Simulation summary

Calculations on L12 MnPt3 (Pm-3m) with GGA-PBEsol yield a magnetic moment per atom of 1.0 Bohr magnetons per atom. Experiment gives it a net moment of 1.01 μB/atom (give or take 0.08, on a bulk sample).
Calculations on Cu2PtZr (P4/mmm) with GGA-PBEsol yield a lowest optical-branch frequency at the BZ center (negative for an imaginary mode) of 87.43 1/cm.
With PBEsol+D3, we obtain for BaF4Sr (R-3m) (remark: doubtful) an orientationally averaged effective hole mass (harmonic average) of 3.760 m_e.
Calculations on As5Ga4In2P (Pmm2) with GLLB-SC yield a calculated direct band gap of 0.655 eV.
Calculations on Cd2CuInS4 (I-42m) with GGA-PBEsol yield a formation energy of -0.6 eV atom⁻¹.
Calculations on CsH4KRb2 (P4/mmm) ((001)-plane biaxial strain: -1.5%) with GGA-PBEsol yield a volume per atom of 26 A^3/atom.
With GGA-PBEsol, we obtain for CoSi2TaZr (F222) an a of 5.327 angstrom, a lattice parameter b of 5.329 angstrom, a unit-cell edge length c of 10.93 angstrom, a ρ of 8.288 g/cm^3, an average distance from each atom to its closest neighbor of 2.485 angstrom and an average distance from Co to its 8 nearest neighbors of 2.562 angstrom.
With HSE, we obtain for Ga5P4As (Imm2) a calculated band gap of 2.2 eV. When Ga5P4As (alloy, F-43m) is measured, the band gap is 2.2 eV (300 K).
Calculations on BrC2LiN2 (C2/m) with HSE yield a calculated direct band gap of 6.518 eV.
Calculations on Hf2N2O (I4/mmm) with r²SCAN (remark: doubtful: two programs disagree under PBEsol) yield a unit-cell edge length c of 10.82 angstrom.
With MACE-MPA-0 (machine-learned potential), we obtain for ZrWMoN2 (Cc) (remark: without LO-TO splitting) a maximum zone-center phonon frequency (no LO-TO splitting) of 436 1/cm.
With HSE, we obtain for Mn2B (I4/mcm) an electronic DOS in a window of about ±0.2 eV centered on the Fermi energy of 0.459 states/eV per atom.